PBEsol+SOC gives cubic Ni7Re (Fm-3m, no. 225) a magnetic moment per atom of 0.22 μB/atom. OFR2 gives orthorhombic SnNbMo2S8 (Amm2, no. 38) (-2.4% uniaxial strain along [001]) a computed band gap Eg of 0.00 eV. r2SCAN predicts that cubic SnSe2 (Fd-3m, no. 227) has a cell volume per atom of 27.2 Å3/atom. As measured, SnSe2 (P-3m1) has a volume of 25.74 Å³/atom (diffraction). r2SCAN predicts that monoclinic SnAgCu4 (C2, no. 5) has a mean density of states in a window of roughly ±0.2 eV centred on EF of 0.271 states/eV per atom. LAK predicts that tetragonal AgVZr2 (P4/mmm, no. 123) has a mean density of states in a window of roughly ±0.2 eV centred on EF of 1.043 states/eV per atom and a mean Fermi speed of 2.897 10⁵ m/s. PET-OMat-S (machine-learned potential) predicts that tetragonal MnPd2Co2 (I4mm, no. 107) has an elastic modulus C44 of 89.68 GPa, a Poisson's ratio (Voigt–Reuss–Hill average) of 0.331, a polycrystalline longitudinal sound velocity of 4.967 km/s, a polycrystalline shear wave velocity of 2.499 km/s and a θD^el of 352.3 K. optB88-vdW predicts that tetragonal SnIn2Hf5 (I4/mmm, no. 139) has a computed band gap Eg of 0.00 eV. HSE06 gives monoclinic MoP2 (C2/m, no. 12) a θD^el of 642.9 K. vdW-DF-cx gives tetragonal NiCo3Ta2Si4 (P-4m2, no. 115) (on the lattice of Hf2Co3NiSi4) a mean density of states in a window of roughly ±0.2 eV centred on EF of 0.617 states/eV per atom, a spin polarisation of the electronic states near the Fermi level of -7.42 % and a largest single-site spin moment (m_max) of 0.457 μ_B. r2SCAN gives Ru2PtGa3 (P4/mmm) a cell volume per atom of 13.9 Å3/atom. PBEsol predicts that cubic CdIr2Sc (Fm-3m, no. 225) has a cell volume per atom of 16.2 Å3/atom. SevenNet-0 (machine-learned potential) predicts that rhombohedral CsGeF3 (R3c, no. 161) (remark: without LO-TO splitting) has a highest optical phonon frequency at Γ of 433 cm^-1. SevenNet-l3i5 (machine-learned potential) predicts that SrPb3Zr2S4Te4 (Amm2) has a ΔEf of -0.97 eV atom⁻¹. v2-sregTM gives trigonal Sn2HfZr2Se10 (P3m1, no. 156) an orientationally averaged effective hole mass (harmonic average) of 0.311 m₀. LDA gives a sheet of TiReSe4 a workfunction of 5.51 eV. r2SCAN predicts that AlB2-type MoB2 (+1% uniaxial strain along [1-100]) has a mean density of states in a window of roughly ±0.2 eV centred on EF of 0.476 states/eV per atom, a mean Fermi speed of 6.681 10⁵ m/s, a strain-induced change in total energy of 1.233 meV atom⁻¹ and a tension-positive uniaxial stress of 4.627 GPa. SCAN predicts that cubic SrGeS3 (Pm-3m, no. 221) (remark: doubtful: it includes the strain energy of another functional's geometry) has a ΔEf of -0.93 eV atom⁻¹. r2SCAN gives wurtzite HgSe a cell volume per atom of 29.6 Å3/atom. Experimentally, HgSe (F-43m) has a volume of 28.07 Å³/atom (diffraction). r2SCAN predicts that monoclinic AuLiH2S2 (Pm, no. 6) has an orientationally averaged effective hole mass (harmonic average) of 0.458 m₀. PET-OMat-S (machine-learned potential) predicts that Cd4Zn2S3Te3 (Cm) (+1% biaxial strain in the (001) plane) has a cell volume per atom of 29.0 Å3/atom. PBEsol predicts that orthorhombic MoReSe4 (Cmmm, no. 65) has a ΔEf of -0.09 eV atom⁻¹. PBEsol gives Cs3FeSe4 (I4/mmm) (remark: not the ground state; doubtful: two programs disagree under PBEsol) a computed band gap Eg of 0.00 eV. r2SCAN-L gives cubic MnCrVGe (F-43m, no. 216) (remark: doubtful) a magnetic moment per atom of 0.50 μB/atom. r2SCAN gives orthorhombic Cd7MnSeTe7 (Pmm2, no. 25) a magnetic moment per atom of 0.31 μB/atom. SG4 predicts that monoclinic Hf4N3 (C2/m, no. 12) (-2% biaxial strain in the (001) plane) has a mean density of states in a window of roughly ±0.2 eV centred on EF of 0.319 states/eV per atom, a strain-induced change in total energy of 15.02 meV atom⁻¹ and an average of the two in-plane principal stresses (tension taken as positive) of -9.575 GPa. r2SCAN predicts that tetragonal Bi2Fe (I4/mcm, no. 140) (spins parallel) has a mean density of states in a window of roughly ±0.4 eV centred on EF of 0.751 states/eV per atom, a spin polarisation of the electronic states near the Fermi level of -42.92 % and a largest single-site spin moment (m_max) of 2.899 μ_B. HSE06 predicts that rhombohedral CaAsO3 (R-3, no. 148) has a computed min. direct gap of 3.119 eV, an orientationally averaged effective hole mass (harmonic average) of 0.873 m₀ and an optical transition energy (median) of 7.872 eV. HSE06 predicts that W3MoO12 (I4mm) (at 6 GPa) has a unit cell dimension a of 7.420 angstrom, a c-axis lattice parameter of 7.799 angstrom, a mass density of 6.493 g/cm3, an average nearest-neighbor distance of 1.800 angstrom, a min. Mo–1NN distance of 1.703 angstrom and a maximum first-shell bond length around molybdenum of 1.869 angstrom. r2SCAN gives tetragonal GaCo2Ir2Cr2Si (P-4m2, no. 115) a cell volume per atom of 12.6 Å3/atom. WC gives tetragonal AlW6Nb (P4/mmm, no. 123) a mean density of states in a window of roughly ±0.2 eV centred on EF of 0.750 states/eV per atom. PBEsol predicts that tetragonal Cu5Co3Ti8 (P4mm, no. 99) has a magnetic moment per atom of 0.07 μB/atom. HSE06+D3 gives tetragonal Bi2Ag2O2SSe (P4mm, no. 99) a unit cell dimension a of 3.946 angstrom, a c-axis lattice parameter of 9.250 angstrom, a mass density of 8.954 g/cm3 and an average nearest-neighbor distance of 2.500 angstrom.